{"formula": "YPt", "sg": "Pm-3m", "xc": "DFT-r2SCAN", "bulk elastic modulus [GPa]": 121}
{"formula": "Mo2TcB2", "sg": "P4/mbm", "xc": "DFT-r2SCAN", "bulk elastic modulus [GPa]": 327}
{"formula": "germanium monotelluride", "sg": "Cmc2_1", "xc": "r2SCAN+rVV10", "bulk elastic modulus [GPa]": 26, "observed": "GeTe (R3m): bulk modulus = 36.7 GPa (resonant ultrasound spectroscopy at room temperature)"}
{"formula": "Hf4B2O", "sg": "R-3m", "xc": "DFT-r2SCAN", "bulk elastic modulus [GPa]": 187}
{"formula": "La8Se7", "sg": "Fm-3m", "xc": "DFT-r2SCAN", "bulk elastic modulus [GPa]": 64}
{"formula": "Fe2BTe4O12", "sg": "I2_12_12_1", "xc": "r2SCAN+U", "bulk elastic modulus [GPa]": 28}
{"formula": "TlPb2SbO4", "sg": "Pmm2", "xc": "r2SCAN+rVV10", "bulk elastic modulus [GPa]": 34}
{"formula": "SrVMnB6", "sg": "Imm2", "xc": "DFT-r2SCAN", "bulk elastic modulus [GPa]": 182}
{"formula": "La2ZrS5", "sg": "Pbam", "xc": "DFT-r2SCAN", "bulk elastic modulus [GPa]": 74}
{"formula": "Tl2PtS2", "sg": "Immm", "xc": "DFT-r2SCAN", "bulk elastic modulus [GPa]": 43}
{"formula": "TiPdBe2", "sg": "P6_3/mmc", "xc": "DFT-r2SCAN", "bulk elastic modulus [GPa]": 146}
{"formula": "Re6BeB2", "sg": "Pbcn", "xc": "DFT-r2SCAN", "bulk elastic modulus [GPa]": 381}
{"formula": "RbIn2Cl2F5", "sg": "I4/mmm", "xc": "r2SCAN+rVV10", "bulk elastic modulus [GPa]": 26}
{"formula": "Cr2WO6", "sg": "P-31m", "xc": "DFT-r2SCAN", "bulk elastic modulus [GPa]": 261}
{"formula": "chromium dinitride", "sg": "P6_3/mmc", "xc": "DFT-PBE", "bulk elastic modulus [GPa]": 319, "observed": "bulk modulus = 286 GPa (in situ high-pressure X-ray diffraction)"}
{"formula": "RbYCdTe3", "sg": "Cmcm", "xc": "r2SCAN+rVV10", "bulk elastic modulus [GPa]": 22}
{"formula": "NiAs-type nickel bismuthide", "sg": "P6_3/mmc", "xc": "DFT-r2SCAN", "bulk elastic modulus [GPa]": 102}
{"formula": "Li2ZrSiO5", "sg": "P-1", "xc": "DFT-r2SCAN", "bulk elastic modulus [GPa]": 74}
{"formula": "ReRuP", "sg": "Pnma", "xc": "DFT-r2SCAN", "bulk elastic modulus [GPa]": 294}
{"formula": "SrNi", "sg": "P63/mmc", "xc": "DFT-r2SCAN", "bulk elastic modulus [GPa]": 32}
{"formula": "CsNa3Th2F12", "sg": "P-3", "xc": "DFT-r2SCAN", "bulk elastic modulus [GPa]": 44}
{"formula": "TaIrB", "sg": "Pmma", "xc": "DFT-PBE", "bulk elastic modulus [GPa]": 302}
{"formula": "Mn3Ru", "sg": "Fm-3m", "xc": "DFT-r2SCAN", "bulk elastic modulus [GPa]": 130}
{"formula": "Pd3Pb2Se2", "sg": "R-3m", "xc": "DFT-r2SCAN", "bulk elastic modulus [GPa]": 64}